Computed values

revTPSS run on PbSiO3 (P2/c) finished: a = 11.259 Å, lattice parameter b = 7.066 Å, lattice parameter c = 13.044 Å, angle between the a and c axes = 119.64 ° [measured: a = 11.195, b = 7.037 Å (single crystal, single-crystal X-ray diffraction, on the paper's own axes)]
revPBE run on Os4LaSb12 (Im-3) finished: P-wave velocity = 4.23 km s⁻¹, S-wave velocity VS = 2.38 km s⁻¹, Debye characteristic temperature = 268 K [measured: Debye temperature 270 K (single crystal, calorimetric, relaxation calorimetry)]
GGA-PBE run on B2 AuCs finished: formation energy from the elements = -0.32 eV per atom
PBE0 run on fluorite CdF2 (Fm-3m) finished: Debye characteristic temperature = 317 K [measured: Debye temperature 328.5 K (fluorite, calorimetric)]
rVV10 run on fluorite-type CoSi2 (Fm-3m) finished: P-wave velocity = 7.20 km s⁻¹, S-wave velocity VS = 3.55 km s⁻¹, Debye characteristic temperature = 499 K [measured: Debye temperature 510 K]
HSE06 run on kamiokite (Mo3Fe2O8) (remark: in its own antiferromagnetic order) finished: magnetic moment per atom = 0.00 μB per atom
optB86b-vdW run on BaNaP3O9 (P212121) finished: a = 5.739 Å, lattice parameter b = 11.070 Å, lattice parameter c = 12.300 Å [measured: a = 5.785, b = 11.055, c = 12.278 Å (diffraction, on the paper's own axes)]
rVV10 run on RbCu2VS4 (Ama2) finished: volume = 22.7 Å³/atom [measured: volume 22.71 Å³/atom (293 K, diffraction)]
HSE06+D3 run on MoVO5 (P4/n) (remark: D3 may have made this false) finished: formation energy from the elements = -2.15 eV per atom
r²SCAN run on Ti4AlN3 (P63/mmc) finished: C11 = 438 GPa, C33 = 395 GPa
optB86b-vdW run on C-type Lu2O3 finished: a = 10.382 Å [measured: a = 10.39 Å (D5_3 (bixbyite type), diffraction)]
revTPSS run on Nb2AlC MAX phase (P63/mmc) (remark: the same as without the splitting, since it is a metal in revTPSS) finished: maximum Gamma-point phonon wavenumber with the LO-TO correction = 654 1/cm